Calculations on ordered Ge0.25Si0.75 (P3m1, no. 156) (under biaxial strain of +1% in the (10-10) plane) with Tersoff (force field) yield an energy relative to the unstrained cell of 2.377 meV/atom and a mean in-plane stress, positive in tension of 1.827 GPa.
Calculations on TiSiO4 (titanium orthosilicate) (P-6m2, no. 187) (uniaxial strain ∥ [11-20]: +1%) with GW (G0W0@PBEsol) yield a theoretical smallest direct gap of 6.935 eV.
Measurements on InP (F-43m) find a shear modulus of 34 GPa, a Young's modulus of 89 GPa, a C11 of 101.1 GPa (zincblende, 300 K), a C12 of 56.1 GPa and a C44 of 45.6 GPa (zincblende, 300 K). With PBE+D3(BJ), we obtain for zinc-blende indium monophosphide (F-43m, no. 216) a shear modulus (Hill average) of 31.79 GPa, a Young's modulus (Hill average) of 82.24 GPa, an elastic constant C11 of 93.41 GPa, an elastic constant C12 of 52.93 GPa and an elastic constant C44 of 43.02 GPa.
With rev-vdW-DF2, we obtain for ordered In0.5Ga0.5As0.75Sb0.25 (P3m1, no. 156) a density of 5.345 g/cm³, a mean distance to the nearest neighbour of 2.593 Å, a lattice constant a of 4.257 Å, a lattice constant c of 14.16 Å and a mean distance from the As site to its 4 nearest neighbours of 2.594 Å.
Calculations on Cd2AsCl (P3m1, no. 156) (under biaxial strain of +1.2% in the (0001) plane) with PBE yield a lattice constant a of 4.546 Å, a lattice constant c of 6.958 Å, a density of 4.470 g/cm³, a mean distance to the nearest neighbour of 2.654 Å, a shortest distance from As to its first shell of neighbours of 2.571 Å and a longest distance from As to its first shell of neighbours of 2.633 Å.
Calculations on RhCo (P-6m2, no. 187) (under biaxial strain of +3% in the (0001) plane) with PBEsol yield a volume of 12.8 Å³ per atom.
Calculations on CoNiSi4 (C2/m, no. 12) with PBEsol yield a shortest distance from Co to its first shell of neighbours of 2.278 Å and a longest distance from Co to its first shell of neighbours of 2.309 Å.
Calculations on TaSiC2 (P-4m2, no. 115) with PBE yield a density of 7.742 g/cm³, a mean distance to the nearest neighbour of 1.977 Å, a lattice constant a of 3.229 Å, a lattice constant c of 4.793 Å and a mean distance from the Ta site to its 4 nearest neighbours of 2.086 Å.
Calculations on AgCu4As3S4 (Pm, no. 6) with r²SCAN yield a density of states within about 0.4 eV of the Fermi level of 0.314 states/eV per atom.
With LDA, we obtain for ordered In0.5Ga0.5AlO3 (Cm, no. 8) (uniaxial strain ∥ [001]: +1.5%) a longest distance from Al to its first shell of neighbours of 2.110 Å and a mean transverse strain of -0.834 %.
With r2SCAN+rVV10, we obtain for Ti2CoAuP2 (Pmn2_1, no. 31) a density of states within about 0.4 eV of the Fermi level of 0.676 states/eV per atom.
With r²SCAN, we obtain for Ti2CN (Pmmn, no. 59) (uniaxial strain ∥ [010]: +0.8%) a density of states within about 0.2 eV of the Fermi level of 0.281 states/eV per atom, an energy relative to the unstrained cell of 0.946 meV/atom and a uniaxial stress, positive in tension of 4.107 GPa.
Calculations on ordered CoGe0.4Si0.6 (P4/mmm, no. 123) (under biaxial strain of +1% in the (001) plane) with LDA yield a theoretical band gap of 0.00 eV.
Experimentally, PtSi (Pnma) has a volume of 14.95 Å³/atom (diffraction). With rVV10, we obtain for PtSi (Pm-3m) a volume of 15.1 Å³ per atom.
When MoSSe (P3m1) is measured, the optical gap is 1.78 eV (film, 1 layer, 0 K, photoluminescence of the neutral exciton). With PBE, we obtain for MoSSe (P-6m2, no. 187) a theoretical band gap of 0.65 eV.
With PBE+D3, we obtain for GaAl2N3 (P3m1) (+1% uniaxial strain along [0001]) (remark: doubtful) a hole mass (harmonic mean over directions) of 0.567 m_e.
With PBEsol, we obtain for TiVO4 (Cmmm, no. 65) (uniaxial strain ∥ [001]: +1%) a density of states within about 0.2 eV of the Fermi level of 0.498 states/eV per atom, a spin polarisation near the Fermi level of 98.72 %, a largest spin moment on one atom of 0.740 μB, an energy relative to the unstrained cell of 1.233 meV/atom and a uniaxial stress, positive in tension of 3.783 GPa.
With r²SCAN, we obtain for LaTaO4 (P2/c) (-1% uniaxial strain along [001]) a theoretical band gap of 4.44 eV.
With optB88-vdW, we obtain for Ta3AlC2 (P6_3/mmc, no. 194) (+1.5% equibiaxial strain in (10-10), other strain components zero) a density of states within about 0.4 eV of the Fermi level of 0.216 states/eV per atom.
Experiment gives unstrained SiC (cubic, F-43m) a smallest direct gap of 6.0 eV (300 K). With HSE06@PBE, we obtain for 4H-carborundum (under biaxial strain of -1.5% in the (0001) plane) a theoretical smallest direct gap of 4.366 eV.
With LDA, we obtain for ordered Mg0.5Cd0.25Zn0.25O (C2/m, no. 12) (under biaxial strain of +1% in the (100) plane) a theoretical band gap of 0.70 eV.
With PBE+D3(BJ), we obtain for ordered MoSe1.25Te0.75 (Pm, no. 6) (under biaxial strain of -0.5% in the (001) plane) a volume of 21.3 Å³ per atom.
With PET-OMat-S (machine-learned potential), we obtain for HfVO4 (Pc, no. 7) a lowest optical phonon at the zone centre (negative if imaginary) of 121.2 cm⁻¹.
Calculations on InOF (indium oxide fluoride) (Fddd, no. 70) (+6.75% [100]/[010] shear strain) with PBEsol yield a lowest optical phonon at the zone centre (negative if imaginary) of -47.75 cm⁻¹.
With LAK, we obtain for a nanosheet of SnZnTe2 (-1.5% in-plane biaxial strain) a mean electron mass of 0.35 electron masses.
With PBEsol, we obtain for Ca3AsBi (Pm-3m, no. 221) a volume of 32.4 Å³ per atom.
Measurements on AgInS2 (R-3m) find a volume of 19.76 Å³/atom (diffraction). With PBE, we obtain for AgInS2 (silver indium disulfide) (R-3m, no. 166) a volume of 20.5 Å³ per atom.
Measurements on unstrained GeTe (Fm-3m) find a volume of 27.16 Å³/atom (diffraction). With PBE, we obtain for α-GeTe (R3m) (+0.75% biaxial strain in the (0001) plane) a volume of 28.4 Å³ per atom.
Calculations on ordered Mg0.375Zn0.625S (Pm, no. 6) with HSE06@PBE yield a theoretical smallest direct gap of 3.544 eV.
With SCAN, we obtain for Ti3Ag (Pm-3m, no. 221) a density of states within about 0.2 eV of the Fermi level of 1.603 states/eV per atom.
Calculations on 2H-gallium monoarsenide with RPBE yield an energy relative to the zinc blende structure of 13.72 meV/atom.
Calculations on ordered Si0.5Ge1.5N2O (P1, no. 1) (+1.6% [010] uniaxial strain, lateral dimensions fixed) with PBE yield an energy relative to the unstrained cell of 1.846 meV/atom and a uniaxial stress, positive in tension of 2.996 GPa.